DFT results

compound; symmetry; functional; mean atomic volume [Å³ per atom]; measured
AgPb4O4Cl; P4/n; r2SCAN+rVV10; 20.8; volume 21.02 Å³/atom (diffraction)